| crystal | space group | system | method | remark | result | observed |
|---|---|---|---|---|---|---|
| (01-18) Ta2Mo5 surface | R-3m | - | r2SCAN | - | γ_surf 3.44 J m⁻² | - |
| (110) Ti5Se4 surface | I4/m | - | r2SCAN | - | r2SCAN molecular adsorption energy of NH3 -0.99 eV | - |
| NaIn7Nb8F48 | R-3 | - | r2SCAN | - | cell volume per atom 19.0 Å³ per atom | - |
| K2Ag2GeS4 | Fddd | - | r²SCAN+rVV10 | - | calculated VBM–CBM gap 2.11 eV | - |
| wolframite-type ScNbO4 | - | Sn-for-Sc substitution (SnSc) | the study of a defect (r²SCAN, against HSE06's band edges) | - | defect formation energy at mid-gap under the most favorable growth conditions -0.80 eV | - |
| Hf5Ge4 | Pnma | - | r2SCAN | - | elongation of the equilibrium morphology 1.02; flatness of the equilibrium crystal habit 1.06; fraction of the Wulff shape covered by the predominant {hkl} family 17 %; mean specific surface energy of the Wulff polyhedron 1.748 J m⁻²; E_form (5 nm NP) -0.508 eV atom⁻¹; ECS sphericity 0.96 | - |
| ordered Ga0.75Al0.25Sb | I-42m | - | r2SCAN | - | magnetization M 0.00 μB per atom | - |
| ReSi | P213 | - | PBEsol | - | crystallographic density D_x 13.21 g/cm^3; energy above the lowest-energy combination of other phases 50 meV/atom; N(E_F) 0.65 per eV per atom | density 13.04 g/cm³ (X-ray) |
| Sc2Co3Al | R-3m | - | r²SCAN+rVV10 | the magnetic order is undecided | magnetization M 0.00 μB per atom | - |
| Y3GaTe2 | C2/m | neutral Te vacancy (VTe) | r²SCAN+rVV10 | - | vacancy-induced Δμ_tot 0.00 μ_B | - |
| zinc-blende AlP | F-43m | carriers: holes | HSE06 with spin-orbit coupling where it matters, averaged at 300 K, over all directions | - | average hole effective mass (HSE06) 0.69 m0 | - |
| ordered Cd0.2Zn0.8Te | P3m1 | P-for-Te substitution (PTe) | the study of a defect (r²SCAN+rVV10, against HSE06's band edges) | - | defect formation energy at mid-gap under the most favorable growth conditions 0.12 eV | - |
| Gd2SiO5 | P21/c | - | an estimate of Ce³⁺'s light (PBEsol ΔSCF and a learned potential's force constants) | - | predicted Stokes shift ΔS of the Ce³⁺ activator 0.14 eV; estimated FWHM of each of the two Ce³⁺ emission bands at 300 K 156 meV | - |
| Y5SnS4 | I4/m | - | r²SCAN+rVV10 | - | formation energy -2.00 eV atom⁻¹ | - |
| (310) Cr3RhN surface | Pm-3m | - | PBEsol | - | work function Φ 4.30 eV | - |
| GdWO4Br | P-1 | - | HSE06 | - | calculated VBM–CBM gap 3.67 eV | - |
| BaGa2As2O7 | R32 | - | HSE06 | - | cell volume per atom 17.4 Å³ per atom | - |
| TiV3C | Pnma | Br in an interstitial position (Br_i) | r2SCAN | in a cell of 40 atoms, with one C atom pushed out of its site | Br–host binding energy for a single guest atom -1.77 eV; ΔV on adding one Br atom 17.5 Å3 | - |
| (213) ordered BeSn0.875Ge0.125As2 surface | I-4 | - | r2SCAN | - | γ_surf 0.94 J m⁻² | - |
| BaSrTa2O7 | Immm | - | HSE06 | - | calculated minimum direct band gap 4.21 eV | - |
| (10-1) C2HN7O6 surface | P21/c | - | r²SCAN+rVV10 | - | γ_surf 0.18 J m⁻² | - |
| Heusler Ru2MnSi | Fm-3m | - | r2SCAN | - | orientationally averaged coefficient of linear thermal expansion α_L at 300 K from fully quasiharmonic r²SCAN calculations 7.8 10⁻⁶/K; fraction of the positive contribution to thermal expansion canceled by modes with negative Grüneisen parameters at 300 K (r2SCAN) 0.00 % | - |
| CuMg2InSe4 | Cm | - | r2SCAN | - | modulus of elasticity in shear 19 GPa; Young's modulus E 51 GPa | - |
| (411) Sr3Ta4O12 surface | Im-3m | - | r2SCAN | - | γ_surf 1.40 J m⁻² | - |